{"formula": "InGa4PSb4", "sg": "I-4", "case": "on the lattice of InAl4PSb4", "xc": "HSE06", "theoretical band gap [eV]": 0.8}
{"formula": "Mg₂CdZnSe₄ (magnesium cadmium zinc selenide)", "sg": "P4̄m2, No. 115", "case": "+1% biaxial strain in the (110) plane", "xc": "TASK", "theoretical band gap [eV]": 3.3}
{"formula": "WNi4", "sg": "R-3m", "xc": "HISS", "remark": "doubtful: the cell isn't fully relaxed", "theoretical band gap [eV]": 0.0}
{"formula": "ScTiP₂ (scandium titanium phosphide)", "sg": "P4/mmm, No. 123", "xc": "LDA", "theoretical band gap [eV]": 0.0}
{"formula": "LaPd₄Zn intermetallic", "sg": "F4̄3m, No. 216", "xc": "HSE06", "theoretical band gap [eV]": 0.0}
{"formula": "tungsten diboride", "sg": "R3̄m, No. 166", "xc": "HSE06", "theoretical band gap [eV]": 0.0, "lab value": "WB2 (P63/mmc): band gap = 0 eV (metallic, no gap)"}
{"formula": "Nb₂MoO₈ (niobium molybdenum oxide)", "sg": "Cmm2, No. 35", "xc": "HSE06", "theoretical band gap [eV]": 2.5}
{"formula": "MgBiO₃ (magnesium bismuth oxide)", "sg": "R3̄, No. 148", "case": "-2% biaxial strain in the (10-10) plane", "xc": "HSE06", "theoretical band gap [eV]": 2.2}